Calculated properties

Within HSE06, Be2CdSe3 (space group Cc) is found to have an atomic volume of 20.4 Å3/atom.
Heusler SnPd₂Y (at a pressure of 5 GPa) was studied in SOGGA, where its atomic volume equals 17.9 Å3/atom. As measured, SnPd2Y (Fm-3m) at ambient pressure has a volume of 18.81 Å³/atom (diffraction).
Sn₂SeTe (space group R3̄m, No. 166) was studied in HSEsol, where its atomic volume equals 28.5 Å3/atom.
Pb4SSe2Te (space group P4/mmm) (-0.5% biaxial strain in the (001) plane) was studied in GFN1-xTB (tight binding), where its atomic volume equals 26.1 Å3/atom.
Within MACE-MPA-0 (machine-learned potential), CrAu₂O₂ (space group P3̄m1, No. 164) is found to have an atomic volume of 13.7 Å3/atom.
SnPb₃S₄ (space group Amm2, No. 38) was studied in optB86b-vdW, where its atomic volume equals 25.2 Å3/atom.
Within r2SCAN, HgZn₂AsI₃ (space group Pm, No. 6) ((010) plane strained biaxially by +0.8%) is found to have an atomic volume of 35.3 Å3/atom.
Os₂LuSi₂ (space group I4/mmm, No. 139) was studied in PET-OMAD-S (machine-learned potential), where its atomic volume equals 16.1 Å3/atom.
Ag₂MgSiS₄ (space group I4̄2m, No. 121) was studied in SCAN+rVV10, where its atomic volume equals 21.2 Å3/atom.
Al₃BN₃Sb (space group P3m1, No. 156) was studied in OFR2, where its atomic volume equals 12.9 Å3/atom.
Cd6PbTe7 (space group R3m) was studied in PBEsol, where its atomic volume equals 35.7 Å3/atom.
Ga₄AgRu₂ (space group I4/mmm, No. 139) was studied in BEEF-vdW, where its atomic volume equals 16.4 Å3/atom.
ZnNb₃ (space group Pm3̄n, No. 223) was studied in HSEsol, where its atomic volume equals 16.5 Å3/atom.
Tl₂MoNaF₆ (space group Fm3̄m, No. 225) was studied in r2SCAN+rVV10, where its atomic volume equals 15.5 Å3/atom. In the lab, Tl2MoNaF6 (Fm-3m) shows a volume of 16.17 Å³/atom (diffraction).
NiRhScY (space group F4̄3m, No. 216) was studied in LDA, where its atomic volume equals 16.9 Å3/atom.
Si₄GeSn₃ (space group Cmm2, No. 35) was studied in LDA, where its atomic volume equals 24.4 Å3/atom.